DFT results

DFT-r2SCAN run on hexagonal Sn2Ni9Ca5B2 (P-6m2, hexagonal) finished: calculated electronic band gap = 0.0 eV
r²SCAN0 run on cubic Be2CsF5 (P4_132, cubic) finished: V/N = 15 Å3/atom; vs expt.: volume = 15.62 Å³/atom (diffraction)
r²SCAN+U+rVV10 run on monoclinic AuMnK2F8 (C2/m, monoclinic) finished: calculated electronic band gap = 2.4 eV
DFT-r2SCAN run on LaMn6GaGe5 (Cm) finished: net spin moment = 0.0 μB per atom
r²SCAN+rVV10 run on orthorhombic BiGd4O4Br (Cmmm, orthorhombic) finished: formation energy per atom = -3.1 eV/atom
DFT-PBE run on VO2 (Pa-3) finished: D_calc = 5.00 g/cm3, E_compound − E_competing phases = 260 meV per atom, atomization energy per atom = 5.99 eV/atom, N(E_F) = 0.96 per eV per atom; vs expt.: VO2 (P21/c): density = 4.65 g/cm³; VO2 (monoclinic, P21/c): cohesive energy = 5.9241 eV per atom (0 K)
GW (G₀W₀@r²SCAN) run on rhombohedral ScAgSe2 (R-3m, rhombohedral) finished: calculated electronic band gap = 2.2 eV
DFT-r2SCAN run on cubic Tc3Ti (Fm-3m, cubic) finished: shear modulus = 124 GPa, Young's modulus = 323 GPa
DFT-r2SCAN run on CdNi(CN)4 (I4/mmm) finished: calculated electronic band gap = 2.1 eV
r²SCAN+rVV10 run on orthorhombic CuSi2O5 (Imm2, orthorhombic) finished: net spin moment = 0.0 μB per atom
DFT-PBE run on orthorhombic MnRb2Se2 (Ibam, orthorhombic) finished: D_calc = 3.81 g/cm3, E_compound − E_competing phases = -35 meV per atom, atomization energy per atom = 3.10 eV/atom
DFT-r2SCAN run on tetragonal In3Zr (I4/mmm, tetragonal) finished: shear modulus = 49 GPa, Young's modulus = 124 GPa